Calculated properties

[PBEsol] orthorhombic Rb2Au2Zr2PN3 [Fmm2], with the lattice vectors of Rb2Au2Ti2PN3: average nearest-neighbour interatomic distance = 2.186 Å, mean bond length between the Zr site and its 3 nearest neighbours = 2.015 Å
[r²SCAN] orthorhombic Al2TaNbO8 [Pnc2], ε_biax = +1.5% in the (100) plane, all other strains zero (remark: doubtful): electron effective mass m* = 1.16 m0
[PBEsol] tetragonal Ba2CuTeO6 [I4/mmm], ε_biax = +3% in the (110) plane, all other strains zero: maximum local spin moment = 0.552 Bohr magnetons, mean in-plane normal stress in the tension-positive convention = 6.101 GPa
[PBE+D3(BJ)] orthorhombic SrHgPBr [Pmm2]: B_0 = 24 GPa
[LDA] rhombohedral PtNi3Si4 [R3], under 6 GPa pressure: relative change in volume ΔV/V_0 = -2.686 %
[PBEsol] SiGe3C4 [P-43m], -1% uniaxial strain along [001]: theoretical density = 5.344 g cm⁻³, average nearest-neighbour interatomic distance = 1.924 Å, shortest C nearest-neighbour distance = 1.897 Å, distance from carbon to the furthest atom in its first coordination sphere = 1.969 Å, average Poisson strain = 0.270 %
[PBE+U] triclinic NaMnO2 [P-1], uniaxially strained by +1% along [001]: magnetic moment per atom = 0.0 Bohr magnetons per atom
[PBE] cubic K2NaAlF6 [Fm-3m], +1.5% (111) biaxial strain (remark: without LO-TO splitting): highest phonon wavenumber at q = 0 (without LO–TO splitting) = 542 cm⁻¹; vs experimental value: unstrained K2NaAlF6 (Fm-3m): highest zone-centre phonon 590 cm⁻¹ (infrared band)
[PET-MAD-S 1.6 (machine-learned potential)] trigonal MgCdZnS3 [P3m1] (remark: without LO-TO splitting): highest phonon wavenumber at q = 0 (without LO–TO splitting) = 343 cm⁻¹
[LDA] CrN [I4/mmm], +2.4% biaxial strain in the (001) plane (remark: doubtful: the average over energy may be far from the value at the Fermi level itself, and can even change the other way): near-Fermi-level density of states (DOS, window half-width ≈ 0.4 eV) = 0.783 states/eV per atom
[LDA] trigonal NbVS2Se2 [P3m1], under 1.5 GPa pressure: near-Fermi-level density of states (DOS, window half-width ≈ 0.2 eV) = 0.719 states/eV per atom, spin polarisation in the vicinity of the Fermi level = -7.14 %, maximum local spin moment = 0.702 Bohr magnetons
[GFN1-xTB (tight binding)] TiPtSe4 [P-3m1] (remark: without LO-TO splitting): highest phonon wavenumber at q = 0 (without LO–TO splitting) = 243 cm⁻¹
[LDA+SOC] tetragonal Cu2PbNP [P4/mmm]: near-Fermi-level density of states (DOS, window half-width ≈ 0.2 eV) = 0.660 states/eV per atom
[PBE] monoclinic TaW2N3 [Cm]: calculated bandgap = 0.0 eV
[r²SCAN] trigonal Ga3N2P [P3m1]: theoretical density = 5.270 g cm⁻³, average nearest-neighbour interatomic distance = 2.027 Å, a-axis length = 3.400 Å, c-axis lattice parameter = 16.88 Å
[PBE+D3(BJ)] 2H-GaSb, under 2 GPa pressure: calculated bandgap = 0.3 eV; vs experimental value: GaSb (P63mc): band gap 0.84 eV (nanostructure, monochromated valence EELS onset)
[r²SCAN] Zn3NiBr8, two-dimensional crystal: electron affinity (EA) = 5.0 eV
[LAK] tetragonal HfSnS4 [I-4] (remark: doubtful: it includes the strain energy of another functional's geometry): formation enthalpy = -1.0 eV atom⁻¹
[r²SCAN] hexagonal ScRuGe [P-62m], -1.2% (0001) biaxial strain (remark: doubtful): strain energy per atom = 3.917 meV atom⁻¹
[PBE] SnGeSe2, two-dimensional crystal, +2.4% in-plane biaxial strain (remark: doubtful): valence band maximum below the vacuum level = 5.0 eV
[PBE+D3(BJ)] tetragonal SrBiS2F [P4/nmm] (remark: doubtful): mean electronic dielectric constant ε_∞ = 12.03, orientationally averaged refractive index in the long-wavelength limit = 3.468
[HSEsol] ScLuAl2O6 [I-42m]: calculated bandgap = 4.7 eV
[PBEsol] rhombohedral BiAlO3 [R3c], started as P1: energy relative to the Pm-3m phase = -58.63 meV atom⁻¹
[PBEsol] monoclinic ZrO2: V/N = 12 Å^3/atom; vs experimental value: volume 11.74 Å³/atom (diffraction)